Calculated properties

At the DFT (r2SCAN) level, lanthanum aluminum silicide (LaAlSi₂) (space group No. 164) shows a bulk modulus B_0 of 79 GPa. At the DFT (r2SCAN) level, Ti5Mn2In3 (space group P4/mmm) shows a bulk modulus B_0 of 93 GPa. At the DFT (r2SCAN) level, the V-Mn-Ga compound V₃Mn₄Ga (space group No. 229) shows a bulk modulus B_0 of 103 GPa. At the DFT (r2SCAN) level, the Co-Ga-Al compound CoGa₂Al₆ (space group No. 189) shows a bulk modulus B_0 of 87 GPa. According to r2SCAN+rVV10, rhombohedral antimony(III) selenide (space group No. 166) has a bulk modulus B_0 of 36 GPa. As measured, Sb2Se3 (Pnma) has a bulk modulus of 30 GPa (powder, pressure-volume equation of state). According to r2SCAN+U, Bi₂UO₆ (bismuth uranate) (space group No. 164) has a bulk modulus B_0 of 162 GPa. At the DFT (r2SCAN) level, zirconium niobium germanide (Zr₂NbGe₂) (space group No. 127) shows a bulk modulus B_0 of 150 GPa. At the DFT (r2SCAN) level, Sr₃Lu₂Fe₂Nb₂As₂N₆S (space group No. 107) shows a bulk modulus B_0 of 99 GPa. According to DFT-PBEsol, chromium aluminum carbide (Cr₅AlC₄) (space group No. 194) has a bulk modulus B_0 of 188 GPa. At the DFT-PBEsol level, YCoGe (space group Pnma) shows a bulk modulus B_0 of 120 GPa. According to DFT (r2SCAN), Mn2Ir2Al (space group I4/mmm) has a bulk modulus B_0 of 171 GPa. At the LAK level, ZnSi₃P₂ (space group No. 119) shows a bulk modulus B_0 of 93 GPa. At the r2SCAN+U level, ZnCo3Fe7GeO16 (space group P1) shows a bulk modulus B_0 of 188 GPa. At the DFT (r2SCAN) level, yttrium iron cobalt boride (Y₄Fe₃CoB₄) (space group No. 25) shows a bulk modulus B_0 of 107 GPa. At the r2SCAN+rVV10 level, CdBr₂Cl₃ (space group No. 2) shows a bulk modulus B_0 of 18 GPa. According to DFT (r2SCAN), AgTaO₃ (silver tantalate) (space group No. 167) has a bulk modulus B_0 of 183 GPa.